DFT results

Cs$_2$LiInCl$_4$ in #99, $\mathrm{Se_{Cl}}$ defect (next to 1 Li), 1 in 16 by PBEsol => substitution energy 3.46 eV
WC-type niobium nitride, (11$\bar{2}$0)-oriented surface, 7.3 Å film by PBE+SOC => DOS within ~0.2 eV of E$_F$ 0.556 states/eV per atom
zinc metastannate in #12, (001)-oriented surface, 5.9 Å film by PBEsol => CBM depth below vacuum 5.67 eV
Na3As-type sodium phosphide, (0001)-oriented surface, 17.5 Å film by r²SCAN (remark: doubtful: it includes the strain energy of another functional's geometry) => specific surface energy 0.38 J m-2
orthorhombic platinum silicide in #62 by LDA (remark: doubtful: it includes the strain energy of another functional's geometry) => formation enthalpy -0.71 eV per atom; vs experiment: formation enthalpy = -120 kJ/mol (298.15 K)
FeCoNi in #156 by PET-OMat-S (machine-learned potential) => bulk elastic modulus 168 GPa; vs experiment: FeCoNi (alloy, Fm-3m): bulk modulus = 177 GPa (from single-crystal sound velocities)
scheelite zirconium germanate, (001)-oriented surface, 7.9 Å film by PBEsol => calculated lowest direct band-gap energy E$_{dir}$ 3.929 eV
RuIrO$_4$ in #113 by r²SCAN => lattice parameter a 4.492 Å, lattice parameter c 6.296 Å
WMoSe$_2$Te$_2$ in #44 by PBE+D3(BJ) => formation enthalpy -0.38 eV per atom
Ni$_2$In$_3$ in #164, (0001)-oriented surface, 10.6 Å film by PBEsol => DOS within ~0.2 eV of E$_F$ 0.470 states/eV per atom
GaAl2P2As in P3m1, (11-20) surface, 7.8 Å film by r²SCAN => CBM depth below vacuum 4.23 eV
GeSi5 in P3m1, (11-20) surface, 7.8 Å film, hydrogen-capped by HSE06@PBE => CBM depth below vacuum 3.24 eV
HfGeSi$_4$N$_8$ in #160 by LDA => reciprocal of the direction-averaged inverse hole effective mass 0.702 m₀, Hill-averaged shear modulus G$_H$ 181.3 GPa, Hill Young's modulus E$_H$ 443.4 GPa, second-order elastic constant C$_{11}$ 538.7 GPa, second-order elastic constant C$_{12}$ 145.8 GPa, second-order elastic constant C$_{13}$ 125.8 GPa
aluminum phosphate in #4 by PBEsol => atomic volume 15.7 Å^3/atom; vs experiment: AlPO4 (P3121): volume = 12.89 Å³/atom (diffraction)
cadmium metaarsenate in #162 by PBEsol => formation enthalpy -1.36 eV per atom
In$_3$Ga$_3$Se$_4$Te$_2$ in #8, sheet, 1 layer by PBE+D3(BJ) => cleaving energy 0.31 J m-2